Computed values

formula & space group & case & theory & remark & result & experiment \\
\hline
tetragonal FeCo$_3$ & P4/mmm, #123 & - & DFT (PBEsol) & - & total magnetic moment per atom 1.81 μB per atom & - \\
monoclinic LiCuO$_2$ & C2/m, #12 & at 5 GPa & GW (G₀W₀@LDA) & - & calculated electronic band gap 1.54 eV & - \\
orthorhombic ordered Hf$_{0.25}$Zr$_{0.75}$O$_2$ & Immm, #71 & - & MACE-MPA-0+D3(BJ) (machine-learned potential) & - & mean atomic volume 13.0 Å3/atom & - \\
tetragonal Sn$_2$CdZnO$_4$ & P4/mmm, #123 & - & DFT-LDA & - & bulk modulus B$_0$ 140 GPa & - \\
orthorhombic ordered In$_{0.5}$Al$_{0.5}$N & Pmn2$_1$, #31 & at 1.5 GPa & revPBE & - & calculated electronic band gap 1.06 eV & In0.5Al0.5N (alloy, wurtzite, P63mc): optical gap = 2.56 eV (film, sputtered on sapphire, degenerate n-type 10^20-10^21 cm-3, Burstein-Moss shifted) \\
hexagonal LaGa$_2$ & P6/mmm, #191 & on the lattice of SrGa2 & DFT (PBE) & - & calculated electronic band gap 0.00 eV & unstrained LaGa2 (P6/mmm): band gap = 0 eV (a metal, no gap) \\
orthorhombic Ca$_2$TiSnO$_6$ & Pmm2, #25 & - & DFT (PBE) & - & electron band mass 1.81 m0 & - \\
V2CO & P-6m2 & - & SevenNet-0 (machine-learned potential) & doubtful: it relaxed to a cell whose proportions differ from the given one's by over 8% & mean atomic volume 10.4 Å3/atom & - \\
cubic Ag$_2$AuSn & F-43m, #216 & - & optB88-vdW & - & density of states N(E) averaged over approximately E$_F$ ± 0.2 eV 0.228 states/eV per atom; avg. Fermi velocity v$_F$ 10.44 10⁵ m/s & - \\
orthorhombic CaFeZn & Pmc2$_1$, #26 & - & DFT (PBE) & - & unit-cell edge length a 3.788 Å; lattice parameter b 8.775 Å; c-axis length 7.522 Å & - \\
hexagonal WSSe & P-6m2, #187 & on the lattice of ReSSe & PBE+D3(BJ) & - & calculated lowest direct bandgap 1.169 eV & WSSe (alloy, P63/mmc): optical gap = 1.77 eV (1 layer, micro-photoluminescence peak) \\
monoclinic TaNbCN & Cm, #8 & +2.4% uniaxial strain along [100], other dimensions held & optB88-vdW & - & density of states N(E) averaged over approximately E$_F$ ± 0.2 eV 0.542 states/eV per atom; avg. Fermi velocity v$_F$ 3.243 10⁵ m/s; strain energy E$_s$ 10.60 meV/atom; σ$_{uniaxial}$ (tensile > 0) 12.08 GPa & - \\
alpha-quartz silicon dioxide & - & - & HSE06 hybrid DFT & - & calculated electronic band gap 7.67 eV & band gap = 9.0 eV (quartz, approximate) \\
HfGeO4 & I41/a & -1.5% uniaxial strain along [100], other dimensions held & DFT (PBE) & doubtful & hole effective mass m$_h$* harmonically averaged over directions 1.339 m0 & - \\
MgS & F-43m & - & DFT (PBEsol) & - & polycrystalline transverse sound velocity 2.971 km s⁻¹; Debye characteristic temperature from elastic data 352.5 K & - \\
tetragonal BaCaHf$_2$O$_6$ & P4/mmm, #123 & at 3 GPa & r2SCAN meta-GGA & - & calculated lowest direct bandgap 4.334 eV & - \\
monoclinic Si$_8$C$_7$Ge & Pm, #6 & +1.5% uniaxial strain along [001] & PET-OMat-S (machine-learned potential) & - & strain energy E$_s$ 2.534 meV/atom; σ$_{uniaxial}$ (tensile > 0) 4.611 GPa & - \\
PbSnO$_2$ & - & freestanding sheet, +0.75% uniaxial strain along a shortest lattice vector & r2SCAN meta-GGA & - & strain energy E$_s$ 0.016 meV/atom; in-plane uniaxial stress (+ tensile, − compressive) 0.017 N/m & - \\
Mg3ZnO4 & R-3m & - & DFT (PBEsol) & - & unit-cell edge length a 2.992 Å; c-axis length 29.22 Å; mass density 4.449 g/cc; nearest-neighbor distance averaged over all atoms 2.106 Å; minimum distance from Mg to its nearest neighbors 2.095 Å; longest Mg bond length in the first coordination shell 2.111 Å & - \\
cubic FeNi & Pm-3m, #221 & - & DFT (PBEsol) & - & total magnetic moment per atom 1.75 μB per atom & Fe0.5Ni0.5 (alloy, Fm-3m): saturation moment per atom = 1.65 μB (magnetisation) \\
B31 nickel monosilicide & - & - & DFT (PBE) & - & unit-cell edge length a 5.190 Å; lattice parameter b 3.351 Å; c-axis length 5.623 Å; mass density 5.896 g/cc; nearest-neighbor distance averaged over all atoms 2.288 Å & a = 5.15, b = 3.35, c = 5.6 Å (powder, X-ray diffraction, on the paper's own axes), density = 5.99 g/cm³ \\
monoclinic Ca$_4$GeN$_4$ & P2$_1$/c, #14 & +1.5% biaxial strain in the (010) plane & r2SCAN meta-GGA & - & strain energy E$_s$ 4.210 meV/atom; average in-plane stress (tensile positive) 2.844 GPa & - \\
monoclinic Ag$_2$CO$_3$ (silver(I) carbonate) & P2$_1$/m, #11 & -2.4% uniaxial strain along [010] & WC & - & mean atomic volume 12.0 Å3/atom & unstrained Ag2CO3 (P21/m): volume = 12.57 Å³/atom (diffraction) \\
orthorhombic TiTaRu$_2$ & Pmma, #51 & - & DFT (PBE) & - & mean atomic volume 15.3 Å3/atom & - \\
wurtzite CdS & P63mc & +6.75% shear strain between [11-20] and [0001] & MACE-MPA-0+D3(BJ) (machine-learned potential) & without LO-TO splitting & highest Γ-point phonon frequency 290 cm^-1 & CdS (F-43m): highest zone-centre phonon = 246 cm⁻¹ (film, 4.1 nm, 100 K, in situ resonant Raman) \\
orthorhombic InGaPAs & Pmm2, #25 & +1% biaxial strain in the (100) plane & DFT (PBE) & - & lowest zone-centre optic mode frequency (negative when imaginary) 66.12 cm^-1 & - \\
B2 ScAg & - & - & PET-OMat-S (machine-learned potential) & - & E$_f$ -0.28 eV/atom & formation enthalpy = -52.5 kJ/mol, or -0.272 eV/atom \\
trigonal WSn$_2$S$_6$ & P-3m1, #164 & - & r2SCAN meta-GGA & - & density of states N(E) averaged over approximately E$_F$ ± 0.2 eV 0.176 states/eV per atom & - \\
cubic SrTiO3 & Pm-3m & +2.4% biaxial strain in the (110) plane, other dimensions held & MS2 & - & strain energy E$_s$ 16.93 meV/atom; average in-plane stress (tensile positive) 9.524 GPa & - \\
24R-silicon carbide & - & - & optB88-vdW & doubtful: it includes the strain energy of another functional's geometry & E$_f$ -0.27 eV/atom & SiC (phase not stated): formation enthalpy = -65.3 kJ/mol (298 K, marked uncertain) \\
cubic Hf (hafnium) & Fm-3m, #225 & - & rev-vdW-DF2 & - & mean atomic volume 22.2 Å3/atom & Hf (P63/mmc): volume = 22.38 Å³/atom (diffraction) \\
monoclinic NbW$_6$MoPt$_4$ & Pm, #6 & - & DFT (PBEsol) & - & mean atomic volume 15.6 Å3/atom & - \\